DFT results

Within optB86b-vdW, F32Ge7P (I-43m) is found to have a calculated bandgap of 0.0 eV. Within DFT-r2SCAN, the HfO5Te(110) surface (Cc) (remark: may be polar) is found to have a surface formation energy of 1.3 J m⁻². Within optB86b-vdW, PdS6Ta2 (C2/m) is found to have an exfoliation energy per unit area of 25.5 meV/Å². AgCu2SbSe4 (I-42m) was studied in r²SCAN+rVV10, where its ΔEf equals -0.2 eV atom⁻¹. BeSe4Zn3 (P-43m) was studied in r²SCAN+rVV10, where its V/N equals 21 Å³/atom. Within the study of adsorption in HSE06+D4 (starting from r²SCAN+rVV10's structures), the Cs3I9P2(0001) surface (P-3m1) is found to have an E_ads of CO (HSE06+D4) of -0.16 eV. Within RPBE, the ErIrSn(11-21) surface (P-62m) is found to have a RPBE ΔE_ads(*H) of -0.539 eV, a ΔE_ads(CO) at the RPBE level of -1.70 eV and an E_ads(H) − E_ads(CO) (RPBE) of 1.16 eV. Within r²SCAN+rVV10, TlSe-type InSe2Tl is found to have a V/N of 28 Å³/atom. Experiment gives it a volume of 27.90 Å³/atom (diffraction). the Nb2Sn(110) surface (P4_2/mnm) was studied in DFT-r2SCAN, where its surface formation energy equals 1.3 J m⁻². AlMoO7V (Pnma) was studied in r²SCAN+U, where its calculated minimum direct energy gap equals 2.69 eV. Within r²SCAN+rVV10, PtS (R-3m) is found to have a mass density of 10.68 g/cm3, a decomposition energy ΔEd (compound minus competing phases) of 206 meV per atom, a cohesive energy of 4.91 eV atom⁻¹ and a density of states at the Fermi level of 0.50 per eV per atom. Experiment gives PtS (P42/mmc) a cohesive energy of 4.83 eV per atom. Experiment gives PtS (tetragonal, P42/mmc) a density of 10.25 g/cm³ (298 K). Within DFT-r2SCAN, the BaTe3(210) surface (P-42_1m) is found to have a surface formation energy of 0.3 J m⁻².